Computed values

| crystal | space group | system | observed | functional | remark | result |
|---|---|---|---|---|---|---|
| BeS | #164 | - | - | r²SCAN+D3(BJ) | - | average electron effective mass 0.51 m₀ |
| NiPd3InBi | #156 | at the lattice parameters of NiCu3InBi | - | r2SCAN meta-GGA | - | near-Fermi-level density of states (DOS, window half-width ≈ 0.2 eV) 0.392 states/eV per atom |
| RhNiAl | #156 | - | - | vdW-DF-cx | doubtful | net spin moment 0.09 μB per atom |
| Cu2CdSiTe4 | #42 | - | - | DFT-LDA | - | calculated band gap 0.23 eV |
| Rb3CoH6 | #225 | - | - | r2SCAN meta-GGA | - | calculated band gap 2.54 eV |
| PdPt4 | #12 | at 8 GPa | - | DFT (PBEsol) | - | near-Fermi-level density of states (DOS, window half-width ≈ 0.2 eV) 1.761 states/eV per atom |
| Ta5VPd2 | #115 | - | - | DFT (PBEsol) | - | net spin moment 0.03 μB per atom |
| Fe3Al2Si | #164 | biaxially strained by -1% in the (0001) plane | - | r²SCAN+SOC | - | net spin moment 0.17 μB per atom |
| PbZrO3 | I4/m | at 5 GPa | PbZrO3 (Pbam) at ambient pressure: volume 14.25 Å³/atom (300 K, diffraction) | PET-MAD-S 1.6 (machine-learned potential) | - | mean atomic volume 15.4 A^3/atom |
| CoPt | #123 | at the lattice parameters of RuPt | unstrained CoPt (P4/mmm): net moment 1.2 μB/atom | DFT-LDA | - | net spin moment 1.11 μB per atom |
| Sr2ScAgO6 | #225 | - | - | HSE06 hybrid DFT | - | calculated band gap 1.86 eV |
| Nb7W | #139 | - | - | LDA (VWN) | - | near-Fermi-level density of states (DOS, window half-width ≈ 0.2 eV) 1.262 states/eV per atom |